DFT results

Q: What does DFT-LDA give for RbMgTlF4 (I4mm) (+1.2% biaxial strain in the (001) plane)?
A: The volume per atom is 15.3 Å3/atom.

Task: estimate the HSE06 hybrid DFT result for MnInNO (Pmc2₁, No. 26) (remark: not the ground state).
Answer: volume per atom 14.6 Å3/atom

Task: estimate the r2SCAN meta-GGA result for Rb2CrF5 (P4/mmm).
Answer: volume per atom 18.7 Å3/atom
In experiments on Rb2CrF5 (Pnma), the volume is 16.11 Å³/atom (diffraction).

Task: estimate the r2SCAN+rVV10 result for Cs₂RbNi₃H₉ (R-3m, No. 166).
Answer: volume per atom 12.7 Å3/atom

Task: estimate the AM05 result for HfRuCuSi2 (I-4m2).
Answer: volume per atom 14.3 Å3/atom

Q: What does PET-MAD-S 1.6 (machine-learned potential) give for MgZnSeS (P1, No. 1) (+2.4% isotropic strain within the (001) plane)?
A: The volume per atom is 22.9 Å3/atom.

Q: What does r2SCAN+rVV10 give for WS₂ (P6₃mc, No. 186)?
A: The volume per atom is 18.0 Å3/atom.
Experimentally, WS2 (R3m) has a volume of 17.74 Å³/atom (diffraction).

Q: What does WC give for CsAuCdSe₂ (Cmme, No. 67)?
A: The volume per atom is 29.9 Å3/atom.

Q: What does HSE06+D3(BJ) give for Pd₃TeS₂Se₃ (P3m1, No. 156)?
A: The volume per atom is 18.3 Å3/atom.

Q: What does HSE06 hybrid DFT give for YPd₂Al (P6₃/mmc, No. 194) (under 9 GPa pressure)?
A: The volume per atom is 17.5 Å3/atom.

Task: estimate the DFT (PBEsol) result for RhIn₂ (Fm-3m, No. 225).
Answer: volume per atom 20.7 Å3/atom

Q: What does PET-OMat-S (machine-learned potential) give for Hf3VC2Si2 (P3m1)?
A: The volume per atom is 14.5 Å3/atom.

Task: estimate the SOGGA result for NbTa₂Mo₃ (Cmm2, No. 35).
Answer: volume per atom 16.3 Å3/atom

Q: What does HSE06 hybrid DFT give for Hf₂SiGeO₈ (I-4m2, No. 119)?
A: The volume per atom is 11.1 Å3/atom.

Q: What does DFT-LDA give for SnSi7 (R3) (+4.5% biaxial strain in the (0001) plane)?
A: The volume per atom is 20.2 Å3/atom.

Task: estimate the r2SCAN+D3(BJ)-ATM result for CaAg₂GeSi (I4mm, No. 107).
Answer: volume per atom 19.4 Å3/atom

Task: estimate the optB86b-vdW result for PtNiAl₂ (I-4m2, No. 119).
Answer: volume per atom 13.4 Å3/atom

Task: estimate the HISS result for beta-MoNi₄ (+1.5% isotropic strain within the (001) plane).
Answer: volume per atom 11.2 Å3/atom
As measured, unstrained MoNi4 (I4/m) has a volume of 11.66 Å³/atom (diffraction).

Q: What does optB86b-vdW give for BaZrN₂ (I-42d, No. 122)?
A: The volume per atom is 19.1 Å3/atom.

Q: What does r2SCAN meta-GGA give for Sr₂BiH₂ (I4/mmm, No. 139)?
A: The volume per atom is 23.5 Å3/atom.

Q: What does DFT-LDA give for Zn₃S₂Te (I-4m2, No. 119)?
A: The volume per atom is 21.0 Å3/atom.

Task: estimate the r2SCAN meta-GGA result for Sr2SSe (P4/mmm).
Answer: volume per atom 29.3 Å3/atom

Q: What does DFT (PBEsol) give for KBe₄As₃ (P4/mmm, No. 123)?
A: The volume per atom is 17.0 Å3/atom.

Task: estimate the r2SCAN meta-GGA result for In₇NAs₆ (R3m, No. 160).
Answer: volume per atom 26.6 Å3/atom